Calculated properties

Ca2AgGaN (space group P21/m), (001) surface, 22.1 Å film; PBEsol; work function 2.50 eV
hexagonal NbAu2 (10-10) (space group No. 191), 8.0 Å thick film; LDA; density of states within about 0.2 eV of the Fermi level 0.944 states/eV per atom
monoclinic BAl4PSb2As2 (space group No. 6); LDA (remark: doubtful: it includes the strain energy of another functional's geometry); energy of mixing from BAl4PSb4 and BAl4PAs4 in the R3m structure 20.87 meV/atom
hexagonal Cd3SSeTe (space group No. 186); r2SCAN; volume 29.7 Å³ per atom
scheelite-type YVO4, La-on-vanadium substitution, on 1 of 4 sublattice sites; r2SCAN0 (remark: doubtful); theoretical widest gap near the Fermi level 3.127 eV [measured: undoped YVO4 (I41/amd): optical gap = 4.0 eV (approximate absorption edge)]
VPd2Cu, film, in (110) orientation,, film thickness ~8 Å; PBEsol; work function 4.75 eV
tetragonal Pu2Pd2In (100) (space group No. 127), 3.7 Å thick film; r2SCAN (remark: not the ground state); net magnetic moment 2.27 μB per atom
monoclinic HfTi2Te4Se2 (space group No. 15); r2SCAN+D3(BJ); density of states within about 0.4 eV of the Fermi level 0.391 states/eV per atom; energy of mixing from HfTi2Se6 and HfTi2Te6 in the P-31c structure 8.759 meV/atom
Cu2Al3 (space group P-3m1), Ir substituting for Al (11-fold site), 1 in 18; optB86b-vdW; density of states within about 0.4 eV of the Fermi level 0.236 states/eV per atom
rhombohedral Ti2TaMo2 (0001) (space group No. 166), 13.9 Å thick film; r2SCAN; mean distance to the nearest neighbour 2.644 Å; distance between the film's outermost nuclei 12.52 Å; shortest distance between two atoms 2.576 Å
YCuSe2 (space group P3m1), (11-20) surface, 4.0 Å film; HSE06; theoretical smallest direct gap 2.948 eV
SiO2 (space group P1), Sn substituting for Si (site 1 of 4), 1 in 16; LDA (remark: doubtful: it includes the strain energy of another functional's geometry); substitution energy 5.13 eV
monoclinic LiCrBr4 (space group No. 10), free-standing 2D crystal, number of layers: 2; rVV10; mean electron effective mass 1.08 electron masses
hexagonal Ti2PtAgAl2 (space group No. 187); PET-OMat-S (machine-learned potential); formation energy -0.55 eV per atom
rhombohedral MnIn2SnO6 (space group No. 146), neutral vacant Mn site, periodic cell with 40 atoms; HSE06; density of states within about 0.4 eV of the Fermi level 0.094 states/eV per atom; spin polarisation near the Fermi level 99.71 %; net spin moment of the cell 13 μB; largest spin moment on one atom 3.944 μB
rhombohedral Mn (space group No. 166); PET-OMat-S (machine-learned potential); volume 10.8 Å³ per atom [measured: Mn (I-43m): volume = 12.21 Å³/atom (298 K, diffraction)]
Fe2CoGe (space group F-43m); MACE-MPA-0 (machine-learned potential); bulk modulus 206 GPa
PbZnTe2, free-standing 2D crystal; optPBE-vdW (remark: doubtful); ionization potential 5.68 eV
tetragonal Hf2Rh2In (100) (space group No. 127), 11.3 Å thick film; HSEsol; work function 3.72 eV
cubic Sb5Se8 (space group No. 216); TM (remark: doubtful: it includes the strain energy of another functional's geometry); formation energy -0.17 eV per atom
monoclinic PoHgSe2 (space group No. 12), free-standing 2D crystal, number of layers: 3; r2SCAN+D3(BJ); ionization potential 5.12 eV
trigonal MgPbSnSe3 (11-20) (space group No. 156), 6.2 Å thick film; HSE06; theoretical band gap 0.93 eV
TiPt3Se8 (space group P-3m1); r2SCAN+D3(BJ); lattice constant a 3.687 Å; lattice constant c 21.89 Å
PtV2Te6, neutral Te vacancy (next to 1 Pt and 2 V) in a sheet, 27-atom cell; PBEsol; work function 4.75 eV